Calculated properties

With MACE-MPA-0 (machine-learned potential), we obtain for ordered Mg0.75Zn0.25O (Cmmm, no. 65) (biaxial ε∥ = +1.2%, (001) plane) a volume of 10 Å^3/atom.

With PBE0@PBE, we obtain for CaSeS (Cc) a calculated Eg (direct) of 2.318 eV.

Calculations on PbZn2PSb (P4mm, no. 99) with PBE yield a calculated bandgap energy of 0.0 eV.

With HSE06, we obtain for ordered Zn0.5Hg0.5Se0.75Te0.25 (Pm, no. 6) (under 8 GPa) a calculated Eg (direct) of 1.166 eV.

Calculations on PdNi3Si4 (Pmc21) with PBE yield a volume of 13 Å^3/atom.

Calculations on KFeHf2O6 (Amm2, no. 38) with MACE-MPA-0 (machine-learned potential) (remark: without LO-TO splitting) yield an ω_max(Γ) of 750 1/cm.

Calculations on ordered Hf0.25Zr0.5Ti0.25O2 (P-4m2, no. 115) with r²SCAN (remark: doubtful: it includes the strain energy of another functional's geometry) yield a formation enthalpy of -3.6 eV atom⁻¹.

With PW91, we obtain for a sheet of ZrSnS4 an electron affinity of 6.3 eV.

With LDA, we obtain for PbCdTe2 (P3m1) (at 1.5 GPa) an effective mass of electrons of 0.28 m_e.

Calculations on Fe5Co4Mn (P4/mmm) with r²SCAN yield a net magnetic moment μ of 2.4 μB per atom.

With PBE+U, we obtain for EuNi2GeSb (P4/nmm, no. 129) an a-axis lattice constant of 4.395 Å and a cell length c of 9.844 Å.

With PBE, we obtain for Ni3AgIn6 (P3m1) (-3.6% biaxial strain in the (11-20) plane) a density of states within about 0.2 eV of the Fermi energy of 0.273 states/eV per atom.

With PBEsol, we obtain for Zn6SeS2Te3 (P31m) (+0.8% biaxial strain in the (0001) plane) a volume of 24 Å^3/atom.

Calculations on ordered Hf0.5Zr0.5Nb2 (F-43m, no. 216) with PBEsol yield a density of states within about 0.2 eV of the Fermi energy of 1.740 states/eV per atom.

With LDA, we obtain for CsCl-type caesium bromide (Pm-3m, no. 221) (biaxial ε∥ = +2.4%, (110) plane) (remark: without LO-TO splitting) an ω_max(Γ) of 86 1/cm. Measurements on unstrained CsBr (Pm-3m) find a highest zone-centre phonon of 76.39 cm⁻¹ (measured phonon dispersion).

Calculations on TeMoO6 (P4mm, no. 99) (in the WMoO6 lattice) with PBEsol yield a nearest-neighbor distance averaged over all atoms of 1.851 Å and a mean distance between the tellurium site and the 5 closest atoms of 1.910 Å.

Calculations on germanium carbide (P63/mmc, no. 194) (initial space group P63/mmc) with HSE06 yield a calculated bandgap energy of 1.7 eV.

With MACE-MPA-0 (machine-learned potential), we obtain for KLaZr2O6 (I-42m, no. 121) a volume of 14 Å^3/atom.

With HSEsol, we obtain for a sheet of ZrSn2S3Se3 (in the TiSn2S3Se3 lattice) (remark: doubtful) an ionisation energy of 6.6 eV.

With r²SCAN, we obtain for Pt3Ni4 (C2/m) (spins alternating (010) planes) (remark: doubtful) a density of states within about 0.4 eV of the Fermi energy of 1.167 states/eV per atom.

Calculations on Ga4AsBi3 (Amm2) with SevenNet-l3i5 (machine-learned potential) yield a bulk modulus B0 of 34 GPa.

With PBEsol, we obtain for CoNiGeSi (Pmmm, no. 47) (under 3 GPa) a first-shell Ge bond distance (max.) of 2.450 Å and a (V − V0)/V0 of -1.488 %.

With PET-MAD-S 1.6 (machine-learned potential), we obtain for MoAl (R-3m) a formation enthalpy of 0.0 eV atom⁻¹.

Calculations on HfSSe (P3m1, no. 156) (ε_[1-100] = +0.75%, uniaxial) with PET-OMAD-S+D3(BJ) (machine-learned potential) yield a frequency of the lowest Γ-point optical mode (negative values denote imaginary frequencies) of 113.8 1/cm.